CoSn4 (110) surface (space group No. 68), 5.4 Å thick; PBEsol; surface energy 0.5 J/m2
CdZn2S3 (space group No. 186), Mg replacing Zn (site 2 of 2), substituted fraction x = 1/16; HSE06 (remark: doubtful: it includes the strain energy of another functional's geometry); substitution energy -1.2 eV
RuIr4 (space group I4/m), (100) surface, 15.1 Å film; r2SCAN+rVV10; density of states within about 0.2 eV of the Fermi level 1.046 states/eV per atom
anti-CdI2-type dititanium oxide, N replacing O, substituted fraction x = 1/9; HSE06; density of states within about 0.4 eV of the Fermi level 0.237 states/eV per atom
Pu2SeS (space group P4/mmm); PBEsol; density 11.04 g/cm³; mean distance to the nearest neighbour 2.825 Å; mean distance from Se to its 6 nearest neighbours 2.825 Å; mean distance from S to its 6 nearest neighbours 2.825 Å
Ga2SiGeO6 (space group No. 157); HSE06; computed band gap 4.6 eV
Pb4F7I (space group No. 63), neutral missing Pb atom (4-fold site), 24-atom host supercell; sX-LDA (remark: doubtful: the moment doesn't fit the electron count, so bands are partly filled on this k-mesh); computed widest gap near the Fermi level 4.100 eV; computed gap between filled and empty levels 0.000 eV; net spin moment of the cell 0.501 μB; largest spin moment on one atom 0.259 μB
Zn4Se5O3 (space group P-43m); LDA (remark: doubtful: the cell and its end members may not have kept one structure); energy of mixing from ZnO2 and ZnSe2 in the Fm-3m structure 180.0 meV/atom
Al3PAs2 (space group Cmc21); HSE06; lattice constant a 11.87 Å; lattice constant b 6.852 Å; lattice constant c 6.498 Å; density 3.290 g/cm³; mean distance to the nearest neighbour 2.398 Å; shortest distance between two atoms 2.371 Å
MgVRu2 (110) surface (space group No. 123), 6.3 Å thick; r2SCAN+rVV10 (remark: doubtful); density of states within about 0.2 eV of the Fermi level 0.924 states/eV per atom
LaScNiP2 (space group No. 186), neutral missing La atom, pure-element reservoirs, 30-atom supercell; SevenNet-l3i5 (machine-learned potential); defect formation energy 3.8 eV
ZrTiCu (space group P4/nmm); r2SCAN-L; density of states within about 0.4 eV of the Fermi level 0.783 states/eV per atom
K3H2F (100) surface (space group No. 71), 5.8 Å thick; HSE06; computed smallest direct gap 3.661 eV
Ta4Co3Ir3Al6 (space group No. 42); r2SCAN (remark: doubtful: it includes the strain energy of another functional's geometry); energy of formation -0.4 eV/atom
MgIn6Sn2 (11-20) surface (space group No. 164), 10.3 Å thick; optB88-vdW (remark: doubtful: it includes the strain energy of another functional's geometry); surface energy 0.4 J/m2
La5YSb6 (010) surface (space group No. 12), 20.4 Å thick; HISS; work function 3.7 eV
Sr-åkermanite (Sr2MgSi2O7) (space group P-421m), Au substituting for Mg, 1 in 4; evGW@r2SCAN (remark: doubtful); computed widest gap near the Fermi level 3.697 eV; vs expt.: undoped Sr2MgSi2O7 (P-421m): optical gap 7.0 eV (roughly, between 10 K and room temperature, from the excitation spectra of Eu²⁺)
W4Sn2TeS7Se4 (space group No. 1), pair in the close arrangement; r2SCAN+rVV10; lattice constant a 9.199 Å; lattice constant b 9.402 Å; lattice constant c 9.624 Å; shortest distance between the two Te atoms 3.415 Å
RuRh7 (space group Fm-3m), neutral O interstitial, 32-atom cell; SCAN; density of states within about 0.4 eV of the Fermi level 1.192 states/eV per atom
KLaFe2O6 (space group No. 123), neutral missing La atom, pure-element reservoirs, 40-atom supercell; HSE06 (remark: doubtful: it includes the strain energy of another functional's geometry); defect formation energy 14.3 eV
Cs2CaCdI6 (space group P-3m1); PBEsol; energy of formation -1.5 eV/atom
LiYF4 (space group I41/a); r2SCAN; energy of formation -4.1 eV/atom
Y3Ni6Al2 (space group No. 229), Zn replacing Al, substituted fraction x = 1/8; r2SCAN; density of states within about 0.4 eV of the Fermi level 0.586 states/eV per atom
AgAlTe2 (space group I-42d), W substituting for Ag, 1 in 8; HSE06 (remark: doubtful: a missing or small moment may come from starting with too little spin, or none); computed widest gap near the Fermi level 0.744 eV; computed gap between filled and empty levels 0.000 eV; net spin moment of the cell 1 μB; largest spin moment on one atom 0.532 μB; vs expt.: undoped AgAlTe2 (I-42d): band gap 2.35 eV